DFT results

When Cr2N5Zr3 in C2/m, no. 12 is calculated with PBEsol (remark: without LO-TO splitting), the top optical phonon is 625 cm-1.

We ran PBEsol on Nb3Sb in Pm-3n and found that its volume is 17.9 Å³/atom. When it is measured, the volume is 18.19 Å³/atom (diffraction).

When Co4GaSe8 in F-43m, no. 216 is calculated with HSE06 (remark: doubtful: it includes the strain energy of another functional's geometry), the energy of formation is -0.43 eV/atom.

We ran HSE06 on a neutral Ti vacancy (site 2 of 2) in ZrTi3N2 in Amm2 (24-atom cell, from the pure elements) (remark: doubtful: it includes the strain energy of another functional's geometry) and found that its defect formation energy is 4.19 eV.